First-principles data

1. monoclinic CoNi3GeSi3 (space group Pm): MACE-MPA-0 (machine-learned potential) (remark: without LO-TO splitting) highest Γ-point phonon frequency 359 cm^-1
2. tetragonal ScInAl2N4 (space group P-42m): DFT-PBEsol (remark: without LO-TO splitting) highest Γ-point phonon frequency 663 cm^-1
3. trigonal IrCo2 (space group P3m1), at p = 1.5 GPa: SevenNet-0 (machine-learned potential) volume per atom 12.3 Å³ per atom
4. Co4NiSi10 (space group Immm), +3.6% shear strain between [100] and [001]: DFT-PBE N(E) within ~0.4 eV of EF 0.294 states/eV per atom, energy relative to the unstrained structure 2.413 meV/atom, stress in shear 1.675 GPa
5. PbFe2ZrO6 (space group R3), +2% uniaxial strain along [0001]: DFT-PBEsol largest on-site spin moment 3.713 Bohr magnetons
6. VTiCN (space group R3m), -1.2% uniaxial strain along [0001]: GFN1-xTB (tight binding) energy relative to the unstrained structure 1.120 meV/atom, uniaxial stress σ (positive in tension) -3.179 GPa
7. CSi3 (space group P-4m2): DFT-r2SCAN volume per atom 14.7 Å³ per atom
8. trigonal Cu2InAlO4 (space group P-3m1), cell parameters taken from Cu2GaAlO4: PBE+U theoretical electronic band gap 1.68 eV
9. Zr2CSn MAX phase (space group P6_3/mmc): SCAN N(E) within ~0.2 eV of EF 0.380 states/eV per atom
10. monoclinic Ti3CN2 (space group P2_1/m), -2% equibiaxial strain in (001): DFT-PBE theoretical electronic band gap 0.00 eV
11. tetragonal La2V2ZnGa8 (space group I4/mmm): DFT-PBE total magnetic moment per atom 0.00 μB per atom
12. GaGe2SbS5, isolated sheet: DFT-PBE electron effective mass 0.73 mₑ
13. tetragonal Ba3Sn2TiO9 (space group P4/mmm), -1.6% equibiaxial strain in (100): rigid-ion Morse (force field) energy relative to the unstrained structure 6.313 meV/atom, average in-plane stress (σxx + σyy)/2 (tensile > 0) -4.776 GPa
14. TiPO3, isolated sheet: DFT (LDA) (remark: doubtful: it includes the strain energy of another functional's geometry) formation energy from the elements -2.24 eV atom⁻¹
15. GaAl4As5 (space group Cm), -1% uniaxial strain along [001]: DFT-PBEsol (remark: doubtful) electron effective mass 0.32 mₑ
16. tetragonal HfZr3N4 (space group P4/mmm): PET-MAD-S 1.6 (machine-learned potential) bulk modulus B0 212 GPa
17. SnSi3O8 (space group P2/m): DFT-r2SCAN S-wave velocity of the polycrystalline material 5.779 km/s, ΘD (elastic) 925.1 K
18. trigonal PtSn2 (space group P31m): DFT (LDA) volume per atom 21.7 Å³ per atom; vs lab value: PtSn2 (Fm-3m): volume 22.19 Å³/atom (diffraction)
19. AgYO2 (space group P63/mmc): DFT-PBEsol crystal density 5.886 g/cc, mean nearest-neighbour (NN) spacing 2.090 Å, unit-cell edge length a 3.488 Å, c-axis length 12.25 Å, ⟨dNN⟩ (Y site, 6-fold coordination) 2.262 Å
20. SnSi5C6 (space group P3m1): DFT-PBE harmonic average of the effective mass of holes over crystal directions 0.614 mₑ
21. tetragonal MnS (space group I-4m2), -0.75% equibiaxial strain in (001): DFT-PBE volume per atom 20.5 Å³ per atom; vs lab value: unstrained MnS (F-43m): volume 21.95 Å³/atom (diffraction)
22. orthorhombic InGa3As4 (space group Amm2): PET-OMat-S (machine-learned potential) volume per atom 25.3 Å³ per atom
23. 15R-ZnS, initial space group R3m, form 2: DFT-PBEsol theoretical minimum direct band gap 2.114 eV; vs lab value: ZnS (cubic, F-43m): band gap 3.68 eV (298 K)
24. cubic Li2MgTl (space group Fm-3m): DFT-PBEsol crystal density 5.417 g/cc, mean nearest-neighbour (NN) spacing 2.890 Å, unit-cell edge length a 6.675 Å, ⟨dNN⟩ (Tl site, 8-fold coordination) 2.890 Å; vs lab value: a = 6.796 Å (diffraction)
25. orthorhombic SiO2 (space group Ima2), -1.6% equibiaxial strain in (001): WC (remark: doubtful) harmonic average of the effective mass of holes over crystal directions 3.435 mₑ
26. monoclinic CaZrCo4Si4 (space group C2/m), -0.75% axial strain in the [010] direction: DFT-PBEsol (remark: doubtful: the average over energy may be far from the value at the Fermi level itself, and can even change the other way) N(E) within ~0.2 eV of EF 0.545 states/eV per atom
27. monoclinic Sr2CrOF6 (space group Cc): DFT-r2SCAN largest on-site spin moment 2.210 Bohr magnetons
28. cubic LaIn3 (space group Pm-3m): DFT-PBE (remark: without LO-TO splitting) highest Γ-point phonon frequency 138 cm^-1
29. elpasolite Rb2NaAlF6 (space group Fm-3m): DFT-PBE volume per atom 15.0 Å³ per atom
30. Ag5PS4Cl2 (space group Amm2), +1.6% biaxial strain in the (010) plane: PET-OMat-S (machine-learned potential) volume per atom 22.5 Å³ per atom; vs lab value: unstrained Ag5PS4Cl2 (Amm2): volume 21.53 Å³/atom (diffraction)
31. monoclinic AlB3N4 (space group Pm), +2% axial strain in the [100] direction: DFT (LDA) theoretical electronic band gap 2.73 eV
32. tetragonal RhNiCu (space group I4mm): DFT-PBE total magnetic moment per atom 0.45 μB per atom